Calculated properties

HSE06 gives CdGa2Se4 [C2221] a theoretical direct band gap of 2.13 eV and a theoretical band gap in the presence of spin-orbit coupling of 2.03 eV. Experiment gives CdGa2Se4 (I-4) a smallest direct gap of 2.5 eV (direct, photoconductivity). Experiment gives CdGa2Se4 (defect chalcopyrite, I-4) a band gap of 2.43 eV (298 K). HSE06 gives Ba3Cu2ScInO5Te2 [C2/m] a theoretical direct band gap of 1.62 eV, a theoretical band gap in the presence of spin-orbit coupling of 1.40 eV, a mass density of 6.48 g/cm^3 and a formation energy with respect to competing phases of -6 meV/atom. r2SCAN+rVV10 predicts that rock-salt BaTe [Fm-3m] has a theoretical direct band gap of 2.27 eV. HSE06 gives Mg3CdTe4 [P-43m] a theoretical direct band gap of 2.76 eV. In experiments on Mg3CdTe4 (alloy, F-43m), the band gap is 2.8 eV (film). r2SCAN+U predicts that CaMnSi2O6 [C2/c, monoclinic] has a theoretical direct band gap of 3.91 eV. HSE06 predicts that LiMg5NbO8 [Immm, orthorhombic] has a theoretical direct band gap of 5.46 eV, a mass density of 3.77 g/cm^3 and a formation energy with respect to competing phases of 70 meV/atom. HSE06 predicts that InAlSe3 [P61, hexagonal] has a theoretical direct band gap of 2.72 eV. HSE06 predicts that CsCu2NbSe4 [Ama2, orthorhombic] has a theoretical direct band gap of 2.50 eV, a theoretical band gap in the presence of spin-orbit coupling of 2.46 eV, a mass density of 4.75 g/cm^3 and a formation energy with respect to competing phases of -16 meV/atom. HSE06 predicts that K4ZnO3 [P-1, triclinic] has a theoretical direct band gap of 3.24 eV. HSE06 predicts that ScTaO4 [C2/m] has a theoretical direct band gap of 5.83 eV. HSE06+D3 predicts that calcium hydride [P-3m1, trigonal] has a theoretical direct band gap of 2.91 eV, a mass density of 1.65 g/cm^3 and a formation energy with respect to competing phases of 244 meV/atom. When CaH2 (orthorhombic, Pnma) is measured, the density is 1.902 g/cm³. HSE06 predicts that CuAl5O9 [P321, trigonal] has a theoretical direct band gap of 2.95 eV. HSE06 gives GdSiPN4 [I-4] a theoretical direct band gap of 5.02 eV. HSE06 gives ordered BeSn0.5Si0.5As2 [Pc, monoclinic] a theoretical direct band gap of 1.39 eV and a theoretical band gap in the presence of spin-orbit coupling of 1.08 eV. HSE06 gives Be4PoSe3 [Pm] a theoretical direct band gap of 2.01 eV and a theoretical band gap in the presence of spin-orbit coupling of 1.66 eV. HSE06 gives Bi2Si4O11 [P42/m, tetragonal] a theoretical direct band gap of 5.73 eV, a mass density of 4.08 g/cm^3 and a formation energy with respect to competing phases of 55 meV/atom.